Calculated properties

La2AsN in P4/mmm, #123 by HSEsol (remark: doubtful: the gap is so narrow that the bands may be crossed or inverted) → theoretical smallest valence-to-conduction band gap at the same k-point 0.088 eV
BaTi2O5 in C2/m, +3.38% shear strain between [100] and [010] by r2SCANh → theoretical smallest valence-to-conduction band gap at the same k-point 3.843 eV
NaSr2Pb2B3N6 in Fmmm by HSE12 → theoretical smallest valence-to-conduction band gap at the same k-point 1.956 eV, directionally averaged hole effective mass (harmonic mean) 0.499 m₀
BaGeBr6 in Fm-3m by HSE06 → theoretical smallest valence-to-conduction band gap at the same k-point 1.802 eV
Rb3NaAu2Sb2 in Pm, #6, at the lattice parameters of K3NaAu2Sb2 by HSE06 → theoretical smallest valence-to-conduction band gap at the same k-point 1.450 eV
chalcopyrite cadmium silicon arsenide, under biaxial strain of -1.5% in the (100) plane by revM06 → theoretical smallest valence-to-conduction band gap at the same k-point 2.883 eV; vs expt.: unstrained CdSiAs2 (I-42d): band gap = 1.6 eV
HfZr2S2Te4 in Cm, #8, under biaxial strain of +2.4% in the (001) plane by HSE06+D3(BJ) → theoretical smallest valence-to-conduction band gap at the same k-point 0.724 eV
SrCaSn2O6 in P4/mmm, #123 by HSE06 → theoretical smallest valence-to-conduction band gap at the same k-point 3.436 eV
MgGeTeO6 in P312, #149 by GW (G₀W₀@HSE06) → theoretical smallest valence-to-conduction band gap at the same k-point 6.375 eV
silver hexafluorotantalate in P4_2/mcm, #132 by LDA (VWN) → theoretical smallest valence-to-conduction band gap at the same k-point 3.246 eV
HfSnPtSe6 in P3m1, #156, at the lattice parameters of TiSnPtSe6 by HSE03 → theoretical smallest valence-to-conduction band gap at the same k-point 1.494 eV
PbGe2Si5 in Pmm2, #25 by HSE06 → theoretical smallest valence-to-conduction band gap at the same k-point 0.746 eV
Ag2CdGeS4 in Pmn21 by TASK → theoretical smallest valence-to-conduction band gap at the same k-point 1.826 eV; vs expt.: Ag2CdGeS4 (orthorhombic, Pna2_1, Pna21): band gap = 2.32 eV
Ba3As2Sb in P-62m, -1.2% biaxial strain in the (10-10) plane by HSE06 → theoretical smallest valence-to-conduction band gap at the same k-point 1.105 eV, ΔE vs. the undeformed cell 1.919 meV atom⁻¹, ⟨σ_∥⟩ (tension positive) -0.629 GPa
STO in Amm2, #38, at the lattice parameters of BaTiO3 by WC → theoretical smallest valence-to-conduction band gap at the same k-point 2.864 eV; vs expt.: unstrained SrTiO3 (perovskite, Pm-3m): smallest direct gap = 3.75 eV (ellipsometry)
La2YIn3S6 in C2/m, #12, under biaxial strain of +1.5% in the (010) plane by HSE12 → theoretical smallest valence-to-conduction band gap at the same k-point 2.539 eV
Hf2PtNiGe2 in R3m, #160 by DD-r2SCANH → theoretical smallest valence-to-conduction band gap at the same k-point 1.723 eV
MgCdZn2S4 in R3m, #160, under biaxial strain of +0.75% in the (0001) plane by TASK → theoretical smallest valence-to-conduction band gap at the same k-point 3.265 eV
Ba4Zn2PNAs2 in Pm, #6, under biaxial strain of -1% in the (001) plane by HSE06 → theoretical smallest valence-to-conduction band gap at the same k-point 1.141 eV
Cd3ZnO4 in Cmmm by HSE06 → theoretical smallest valence-to-conduction band gap at the same k-point 0.889 eV; vs expt.: Cd3ZnO4 (alloy, Fm-3m): optical gap = 2.8 eV
C7H6N4Se3 in P-1, #2 by HSE12s → theoretical smallest valence-to-conduction band gap at the same k-point 2.496 eV
Zn6Hg2S6TeSe in Imm2, #44, under biaxial strain of +0.8% in the (001) plane by HSE06 → theoretical smallest valence-to-conduction band gap at the same k-point 1.644 eV, directionally averaged hole effective mass (harmonic mean) 0.332 m₀, ΔE vs. the undeformed cell 0.607 meV atom⁻¹, ⟨σ_∥⟩ (tension positive) 0.594 GPa
carbon ditelluride in Pa-3, #205, under 2 GPa by LDA → theoretical smallest valence-to-conduction band gap at the same k-point 0.944 eV
strontium tungstate in P2/c, #13, under uniaxial strain of -1.5% in the [001] direction by HSE06 → theoretical smallest valence-to-conduction band gap at the same k-point 4.937 eV
RbLiCrO4 in P31c, #159 by RS-DDH → theoretical smallest valence-to-conduction band gap at the same k-point 6.239 eV
triclinic silver dimolybdate, under biaxial strain of -2% in the (100) plane by r2SCANh → theoretical smallest valence-to-conduction band gap at the same k-point 3.129 eV; vs expt.: unstrained Ag2Mo2O7 (P-1): smallest direct gap = 2.71 eV (diffuse reflectance)
C4H5N3O5 in P-1, -0.75% biaxial strain in the (001) plane by DSH → theoretical smallest valence-to-conduction band gap at the same k-point 5.572 eV
Ge4SeTe3 in Pmc21, +3% biaxial strain in the (001) plane by GW (G₀W₀@r2SCAN) → theoretical smallest valence-to-conduction band gap at the same k-point 0.785 eV
indium nitride in P4_2/mnm, #136 by HSEsol → theoretical smallest valence-to-conduction band gap at the same k-point 0.711 eV, directionally averaged hole effective mass (harmonic mean) 0.190 m₀; vs expt.: InN (wurtzite, P63mc): band gap = 0.7 eV (298 K, approximate)
fluorine in Cmce, #64 by GW (G₀W₀@r2SCAN) → theoretical smallest valence-to-conduction band gap at the same k-point 9.456 eV
La2ScInO6 in C2/m by GGA-PBEsol → theoretical smallest valence-to-conduction band gap at the same k-point 4.354 eV
WMoS6 in P3m1, #156 by sX-LDA (remark: doubtful: the gap is so narrow that the bands may be crossed or inverted) → theoretical smallest valence-to-conduction band gap at the same k-point 0.137 eV